{"formula": "IrNi5", "sg": "Cmmm", "xc": "PBEsol", "volume [Å³ per atom]": 11.1}
{"formula": "Mo2Cu3Ag3", "sg": "Amm2", "xc": "MACE-MPA-0 (machine-learned potential)", "volume [Å³ per atom]": 15.5}
{"formula": "zirconium monophosphide (ZrP)", "sg": "Fm3̄m, No. 225", "lab value": "volume = 18.30 Å³/atom (diffraction)", "xc": "PBEsol", "volume [Å³ per atom]": 17.9}
{"formula": "SrLa2Se4", "sg": "Fd-3m", "xc": "PET-MAD-S 1.6 (machine-learned potential)", "volume [Å³ per atom]": 35.9}
{"formula": "wurtzite cadmium selenide", "case": "at 6 GPa", "lab value": "CdSe (P63mc) at ambient pressure: volume = 28.05 Å³/atom (diffraction)", "xc": "PET-OMat-S (machine-learned potential)", "volume [Å³ per atom]": 26.9}
{"formula": "ordered VCoSi₀.₂₅Ge₀.₇₅", "sg": "P4̄3m, No. 215", "xc": "PBEsol", "volume [Å³ per atom]": 13.3}
{"formula": "LaPd₃Au₂", "sg": "P6/mmm, No. 191", "xc": "PBEsol", "volume [Å³ per atom]": 18.9}
{"formula": "ordered KNa₀.₅Li₀.₅S₀.₅Se₀.₅", "sg": "Pmm2, No. 25", "case": "+0.5% biaxial strain in the (100) plane", "xc": "r²SCAN", "volume [Å³ per atom]": 25.5}
{"formula": "tetragonal potassium azide", "case": "-3% uniaxial strain along [100]", "lab value": "unstrained KN3 (I4/mcm): volume = 16.62 Å³/atom (diffraction)", "xc": "MS1", "volume [Å³ per atom]": 16.8}
{"formula": "MgCaO₂", "sg": "R3̄m, No. 166", "xc": "rigid-ion Morse (force field)", "volume [Å³ per atom]": 11.5}
{"formula": "Al₃NP₂", "sg": "P3m1, No. 156", "case": "at 5 GPa", "xc": "SCAN+rVV10", "volume [Å³ per atom]": 16.0}
{"formula": "ferroelectric LN", "sg": "R3c, No. 161", "case": "-0.5% biaxial strain in the (11-20) plane", "lab value": "unstrained LiNbO3 (R3c): volume = 10.63 Å³/atom (293 K, diffraction)", "xc": "PBEsol", "volume [Å³ per atom]": 10.5}
{"formula": "Hf₂WPt", "sg": "Fm3̄m, No. 225", "xc": "PBEsol", "volume [Å³ per atom]": 17.5}
{"formula": "ZrTiNi2Ge4", "sg": "P4mm", "xc": "MACE-MPA-0 (machine-learned potential)", "volume [Å³ per atom]": 15.6}
{"formula": "ditungsten nitride (W₂N)", "sg": "R3̄m, No. 166", "case": "at 8 GPa", "xc": "HSE06", "volume [Å³ per atom]": 11.7}
{"formula": "aluminium arsenate (AlAsO₄)", "sg": "Cmmm, No. 65", "lab value": "AlAsO4 (P3121): volume = 13.61 Å³/atom (173 K, diffraction)", "xc": "SevenNet-l3i5 (machine-learned potential)", "volume [Å³ per atom]": 9.3}
{"formula": "Ag2HgSnS4", "sg": "I-42m", "case": "+1% uniaxial strain along [001]", "xc": "r²SCAN+SOC", "volume [Å³ per atom]": 24.7}
{"formula": "Hf₂Au₃Ag", "sg": "P4mm, No. 99", "xc": "PBEsol", "volume [Å³ per atom]": 18.0}
{"formula": "NaBVO4", "sg": "I-4", "xc": "r²SCAN", "volume [Å³ per atom]": 12.1}
{"formula": "RhPdZnAl", "sg": "P4mm, No. 99", "xc": "PET-MAD-S 1.6 (machine-learned potential)", "volume [Å³ per atom]": 13.7}
{"formula": "YAgO₂", "sg": "P6₃/mmc, No. 194", "case": "at 16 GPa", "xc": "CHGNet 0.3.0 (machine-learned potential)", "volume [Å³ per atom]": 15.0}
{"formula": "SrLi₂SiTe₄", "sg": "I4̄2m, No. 121", "xc": "PBEsol", "volume [Å³ per atom]": 28.9}
{"formula": "Pb2SeTe", "sg": "R-3m", "xc": "PET-OMat-S (machine-learned potential)", "volume [Å³ per atom]": 32.6}
{"formula": "CaPbZr₂O₆", "sg": "Imm2, No. 44", "xc": "MS-B86bl", "volume [Å³ per atom]": 13.9}
{"formula": "SnGe₃Si₈", "sg": "P3m1, No. 156", "xc": "PET-MAD-S 1.6 (machine-learned potential)", "volume [Å³ per atom]": 21.9}
{"formula": "CaMgSe₂", "sg": "P4̄m2, No. 115", "xc": "PBEsol+D3(BJ)", "volume [Å³ per atom]": 29.5}
{"formula": "CaLiAs", "sg": "I4/mmm", "xc": "OFR2", "volume [Å³ per atom]": 21.2}
{"formula": "B₂CTe", "sg": "I4̄2d, No. 122", "xc": "LDA", "volume [Å³ per atom]": 11.0}
{"formula": "Sr₄MgTe₅", "sg": "I4/mmm, No. 139", "xc": "PBEsol", "volume [Å³ per atom]": 34.3}
{"formula": "WNi₂Pd₂", "sg": "Cm, No. 8", "xc": "PBEsol", "volume [Å³ per atom]": 13.0}
{"formula": "Li₂ScAlO₄", "sg": "I4̄2m, No. 121", "xc": "LDA", "volume [Å³ per atom]": 10.6}
{"formula": "Cs₂AgAuTiS₄", "sg": "C222, No. 21", "case": "at 2 GPa", "xc": "r²SCAN+SOC", "volume [Å³ per atom]": 26.2}